Calculated properties

When ZnCd₂Mg₃Se₆ in Cm is calculated with HSE03, the calculated widest gap near the Fermi level is 2.379 eV and the calculated gap between filled and empty levels is 2.379 eV.
When Cd₄SrBaP₄ in C2/m is calculated with PBE0, the calculated widest gap near the Fermi level is 2.087 eV and the calculated gap between filled and empty levels is 2.087 eV.
We ran HSE06@PBE on Sb(Al)⁰ (next to 3 As and 1 Sb) in ordered AlAs₀.₅Sb₀.₅ in R3m (28 atoms per supercell) and found that its calculated widest gap near the Fermi level is 1.015 eV and its calculated gap between filled and empty levels is 1.015 eV.
We ran PBE on Pb₃S₂Se in C2/m and found that its calculated widest gap near the Fermi level is 0.278 eV and its calculated gap between filled and empty levels is 0.278 eV.
We ran MS2 on calcite-type CrBO₃ and found that its calculated widest gap near the Fermi level is 2.621 eV and its calculated gap between filled and empty levels is 2.621 eV.
When Sn(As) in AlAs in I4̄m2 (+1.5% biaxial strain in the (001) plane, 1/27 doping) is calculated with HSE06+D3(BJ), the calculated widest gap near the Fermi level is 1.189 eV. Experiment gives undoped AlAs (F-43m) a band gap of 2.17 eV (300 K, indirect).
When Sn substituting for Sb (next to 3 Se and 3 Te) in Sb2SeTe2 in R3m (1 in 14) is calculated with rev-vdW-DF2, the calculated widest gap near the Fermi level is 0.278 eV and the calculated gap between filled and empty levels is 0.000 eV. As measured, undoped Sb2SeTe2 (alloy, R-3m) has a band gap of 0.24 eV (300 K, infrared transmission).
We ran PBEsol on V(Ta)⁰ (site 1 of 2) in Ta₂HfMgO₈ in P2 (24 atoms per supercell) and found that its calculated widest gap near the Fermi level is 3.221 eV and its calculated gap between filled and empty levels is 0.000 eV.
We ran r2SCAN on Mg substituting for Cd (site 2 of 3) in Cd3Zn2S5 in Cm (1 in 9) and found that its calculated widest gap near the Fermi level is 1.997 eV and its calculated gap between filled and empty levels is 1.997 eV.
When a neutral S vacancy (site 3 of 5) in 15R-ZnS in R3m (40-atom cell) is calculated with LDA, the calculated widest gap near the Fermi level is 1.718 eV and the calculated gap between filled and empty levels is 1.718 eV. In the lab, undoped ZnS (phase not stated) shows a band gap of 3.6 eV (300 K).
We ran PBEsol on V(O)⁰ (next to 3 Al) in Al₂GaInO₆ in Cm (30 atoms per supercell) and found that its calculated widest gap near the Fermi level is 1.407 eV and its calculated gap between filled and empty levels is 1.368 eV.
When V(O)⁰ (next to 3 Sn) in ordered Sn₀.₇₅Si₀.₂₅O₂ in Cmmm (24 atoms per supercell) is calculated with HSE06@PBE, the calculated widest gap near the Fermi level is 2.065 eV and the calculated gap between filled and empty levels is 2.065 eV.